Computed values

DFT-PBEsol run on titanium monosilicide (TiSi) (space group Cmcm), neutral Oᵢ, 24-atom cell finished: density of states within about 0.4 eV of the Fermi level = 0.474 states/eV per atom
DFT (LDA) run on ZrCuGeAs(100) surface (space group P4/nmm), 9.2 Å film finished: work function = 4.70 eV
hybrid DFT (HSE06) run on Nb₄Co₄Si₃Ge (space group P4̄3m) finished: bulk modulus = 216 GPa
DFT (r2SCAN) run on Ba₃GeO (space group Pm3̄m) finished: bulk modulus = 42 GPa
DFT (r2SCAN) run on In₅GaP₂Sb₄ (space group Pmm2), neutral V_{In} (site 5 of 5), 24-atom cell, from the pure elements finished: formation energy = 3.14 eV
DFT (r2SCAN) run on RuSn₂ (space group I4/mcm), Pt_{Sn}, 1 in 16 finished: density of states within about 0.4 eV of the Fermi level = 0.607 states/eV per atom
PBEsol+DMFT run on RuOs3P2O10 (space group C2/m) finished: largest lasting moment of a d shell in the paramagnet = 0.044 μB, largest instantaneous moment of a d shell = 1.049 μB, mass enhancement of the quasiparticles = 1.033
MACE-MPA-0 (machine-learned potential) run on NpOSe (space group P4/nmm) finished: volume = 17.4 Å³/atom; vs experiment: volume 17.31 Å³/atom (100 K, diffraction)
MS-PBEl run on ZrAl2Si (space group I4/mmm), (100) surface, 9.6 Å film finished: density of states within about 0.2 eV of the Fermi level = 0.372 states/eV per atom
hybrid DFT (HSE06) run on Ba4Fe3PbO12 (space group Im-3m), La substituting for Ba, 1 in 8 finished: net spin moment of the cell = 25 μB, largest spin moment on one atom = 3.764 μB
LDA+U run on kyanite (Al₂SiO₅) (space group P1̄), Sb_{Al} (site 4 of 4), 1 in 8 finished: computed widest gap near the Fermi level = 3.181 eV, computed gap between filled and empty levels = 3.181 eV; vs experiment: undoped Al2SiO5 (kyanite, P-1): band gap 9.4 eV (300 K, normal-incidence specular reflectance)
optB88-vdW run on ScRuPtSn(100) surface (space group I4̄m2), 4.3 Å film (remark: doubtful: it includes the strain energy of another functional's geometry) finished: surface energy = 1.45 J/m2